compound, symmetry, case, observed, functional, remark, ω_max(Γ) [1/cm]
SrAu2AlSn, Imm2, -, -, DFT-r2SCAN, without LO-TO splitting, 322
RbKCaO2, I4mm, -, -, MACE-MPA-0 (machine-learned potential), without LO-TO splitting, 472
Zn3Y6Al2In, Immm, -, -, DFT-r2SCAN, without LO-TO splitting, 259
Pt3Mg, Pm-3m, -, -, vdW-DF2, without LO-TO splitting, 229
Cu2CdPbS2Se2, Fmm2, using the Cu2CdVS2Se2 cell parameters, -, SevenNet-l3i5 (machine-learned potential), without LO-TO splitting, 330
BaPtSe, P63/mmc, -, -, DFT-r2SCAN, without LO-TO splitting, 123
antiperovskite Mn4N, Pm-3m, "+1.5% uniaxial strain along [001], other dimensions held", -, DFT-PBEsol, doubtful; without LO-TO splitting, 653
Be2CuGaSe4, I-42m, -, -, DFT-HSE06, without LO-TO splitting, 518
YHfIr2Al, I-4m2, -, -, optB88-vdW, without LO-TO splitting, 323
HfSiO4, I41/amd, +1% biaxial strain in the (110) plane, unstrained HfSiO4 (I41/amd): highest zone-centre phonon = 1018 cm⁻¹ (Raman spectroscopy), DFT-HSE06, without LO-TO splitting, 1015
Na2AgAsO4, I-4, -, -, DFT-PBEsol, without LO-TO splitting, 751
BaAlGaTe4, P-42m, -, -, DFT-PBEsol, without LO-TO splitting, 323
SrMg2Bi2, I4/mmm, (001)-plane biaxial strain: -1%, -, DFT-r2SCAN, without LO-TO splitting, 255
SbSBr, C2/m, under 2 GPa, -, HSE06+D3, without LO-TO splitting, 335
Ga5P4As, Imm2, -, -, DFT-r2SCAN, without LO-TO splitting, 386
TiVI6, P-31m, using the ZrVI6 cell parameters, -, rVV10, without LO-TO splitting, 210